DFT results

DFT (PBE) gives the Sn-Al compound SnAl2 [P-3m1, no. 164] a density of 4.568 g/cm³, a mean distance to the nearest neighbour of 2.911 Å, a lattice constant a of 3.182 Å, a lattice constant c of 7.159 Å and a mean distance from the Sn site to its 12 nearest neighbours of 3.149 Å.
DFT (PBEsol) gives magnesium cadmium oxide (Mg4CdO5) [I4/mmm, no. 139] (on the lattice of Mg4ZnO5) a hole mass (harmonic mean over directions) of 0.572 m_e.
DFT (PBEsol) gives KBe2BO3F2 [R32] a hole mass (harmonic mean over directions) of 2.560 m_e.
DFT (PBE) gives PbGeC2 [P-4m2, no. 115] (+1% uniaxial strain along [110]) an energy relative to the unstrained cell of 0.747 meV/atom and a uniaxial stress, positive in tension of 1.551 GPa.
PBE+D3(BJ) gives strontium selenide (SrSe2) [I4/mmm, no. 139] a volume of 28.5 Å³/atom.
CHGNet 0.3.0+D3(BJ) (machine-learned potential) gives YF3 [Pm-3m] a volume of 21.1 Å³/atom. Measurements on YF3 (Pnma) find a volume of 11.95 Å³/atom (diffraction).
PBE+U predicts that Cu2MnF4 [P4122] has a volume of 15.1 Å³/atom.
LDA+U gives cadmium cobalt telluride (CdCoTe2) [P-4m2, no. 115] a magnetic moment of 0.00 μB/atom.
rev-vdW-DF2 predicts that Pd2Se3S [P21, no. 4] (-0.75% biaxial strain in the (001) plane) has a volume of 20.7 Å³/atom.
DFT (PBE) predicts that CaSrHf2O6 [P4/mmm] has a theoretical band gap of 3.77 eV.
DFT (PBE) gives scandium cobalt molybdenum oxide (Sc2CoMoO6) [C2/m, no. 12] (remark: doubtful) a formation energy of -2.30 eV/atom.
DFT (PBE) gives the Fe-Au compound FeAu7 [Im-3m, no. 229] a formation energy of 0.13 eV/atom.
PET-MAD-S 1.6 (machine-learned potential) predicts that cubic caesium iodide has a volume of 48.7 Å³/atom. In the lab, CsI (Pm-3m) shows a volume of 47.62 Å³/atom (diffraction).
MACE-MPA-0+D3(BJ) (machine-learned potential) gives W2Mo2S7Se [P3m1, no. 156] a lowest optical phonon at the zone centre (negative if imaginary) of 15.45 cm⁻¹.
MACE-MPA-0 (machine-learned potential) gives FeVO4 (iron orthovanadate) [Cmmm, no. 65] a volume of 10.5 Å³/atom. Experimentally, FeVO4 (Cmcm) has a volume of 11.86 Å³/atom (diffraction).
PET-MAD-S 1.6 (machine-learned potential) gives a sheet of In4Se3S a formation energy of -0.67 eV/atom.
DFT (LDA) gives In4P3N [P-43m] a shear modulus (Hill average) of 34.21 GPa, a Young's modulus (Hill average) of 90.16 GPa, an elastic constant C11 of 113.3 GPa, an elastic constant C12 of 67.01 GPa, an elastic constant C44 of 44.44 GPa and a Poisson's ratio (Hill average) of 0.318.
DFT (r2SCAN) predicts that lithium lanthanum vanadium oxide (LiLaV2O7) [I-4m2, no. 119] has a theoretical smallest direct gap of 0.835 eV.
hybrid DFT (HSE06) gives Zn4S2SeTe [P3m1, no. 156] a theoretical smallest direct gap of 1.304 eV.
PBE+D3(BJ) gives In2SeS [P-6m2] an electron effective mass of 0.10 m_e.
HSE06@PBE gives HgPNI2 [Amm2, no. 38] (at 3 GPa) a theoretical smallest direct gap of 1.660 eV.
LAK gives Ca2WTeO8 [I-4, no. 82] (remark: doubtful) a hole mass (harmonic mean over directions) of 2.945 m_e.
DFT (PBE) gives scandium indium nitride (Sc2InN3) [Immm, no. 71] (-1% uniaxial strain along [010]) a longest distance from In to its first shell of neighbours of 2.366 Å and a mean transverse strain of 0.291 %.
LAK gives NbSiC2 [P-4m2, no. 115] a density of states within about 0.2 eV of the Fermi level of 0.721 states/eV per atom and a mean Fermi velocity of 3.228 10⁵ m/s.
DFT (PBEsol) gives sodium beryllium antimonide (NaBeSb) [P63/mmc, no. 194] (-2.4% biaxial strain in the (0001) plane) a strain normal to the (0001) plane of 1.160 %.
DFT (PBE) gives fcc Fe [Fm-3m] (remark: not the ground state) a density of 8.813 g/cm³, a mean distance to the nearest neighbour of 2.460 Å, a lattice constant a of 3.479 Å and a mean distance from the Fe site to its 12 nearest neighbours of 2.460 Å. In experiments on it, the density is 7.65 g/cm³ (γ, fcc, high-temperature phase) and a = 3.647 Å (γ (fcc), phase stable 912-1394 C).
DFT (PBEsol) gives W5Si3 [I4/mcm] a density of states within about 0.4 eV of the Fermi level of 0.557 states/eV per atom.
DFT (PBEsol) predicts that Sn4GeSi3 [R3m, no. 160] has a formation energy of 0.18 eV/atom.
DFT (PBE) predicts that the Lu-Co-Sn compound Lu6Co2Sn [Immm, no. 71] has a volume of 23.4 Å³/atom.
DFT (PBEsol) gives the Nb-Cu-Al compound Nb2CuAl [Pmmm, no. 47] (-0.5% biaxial strain in the (001) plane) a density of states within about 0.2 eV of the Fermi level of 0.651 states/eV per atom, an energy relative to the unstrained cell of 0.590 meV/atom and a mean in-plane stress, positive in tension of -1.224 GPa.
hybrid DFT (HSE06) gives ScInAlN3 [P3m1] a theoretical band gap of 2.45 eV.
GW (G₀W₀@LDA) gives CsSnBrI2 perovskite [P4/mmm, no. 123] a theoretical band gap of 0.95 eV. Experimentally, CsSnBrI2 (phase not stated) has an optical gap of 1.37 eV (Tauc plot).